When fluorite HfO₂ is calculated with r2SCAN, the calculated band gap is 4.36 eV. Experiment gives HfO2 (phase not stated) a band gap of 5.68 eV (approximate value).
When AlLuO₃ (#155) is calculated with PBE (remark: doubtful), the calculated band gap is 4.37 eV.
We ran optB88-vdW on ZrSiTe (#129) (uniaxial strain ε = -2% along [110]) and found that its calculated band gap is 0.00 eV.
When ScGaO3 (R-3) (R-3 order with 25% unlike pairs) is calculated with PBEsol, the calculated band gap is 4.29 eV.
When GaIn₂ScN₄ (#156) is calculated with PBEsol0, the calculated band gap is 2.20 eV.
When AlIn₃O₆ (#146) is calculated with r2SCAN, the calculated band gap is 2.16 eV.
We ran r2SCAN on ScGaAl2N4 (P-42m) (-1.6% biaxial strain in the (001) plane) and found that its calculated band gap is 3.64 eV.
When 2H-WSe2 (P63/mmc) (-2% biaxial strain in the (0001) plane) is calculated with GW (G₀W₀@LDA) (remark: doubtful), the calculated band gap is 1.31 eV. In experiments on unstrained WSe2 (2H, P63/mmc), the band gap is 1.2 eV.
We ran WC+SOC on simple cubic Sn (under 0.5 GPa) and found that its calculated band gap is 0.00 eV. Measurements on Sn (α (gray tin), Fd-3m) at ambient pressure find a band gap of 0.0 eV (zero-gap).
When GeSi₂O₆ (#5) (uniaxial strain ε = -2% along [100]) is calculated with PBE0@PBE, the calculated band gap is 7.12 eV.
We ran r2SCAN+rVV10 on Mo₂Se₃Te (#156) (-0.8% isotropic strain within the (0001) plane) and found that its calculated band gap is 0.81 eV. In experiments on Mo2Se3Te (alloy, P63/mmc), the optical gap is 1.42 eV (1 layer, photoluminescence peak).
When Ge₂SbAsTe₅ (#156) is calculated with PBE0@PBE (remark: doubtful: the step to a band edge, which was taken from another method's bands, may not hold here), the calculated band gap is 0.87 eV.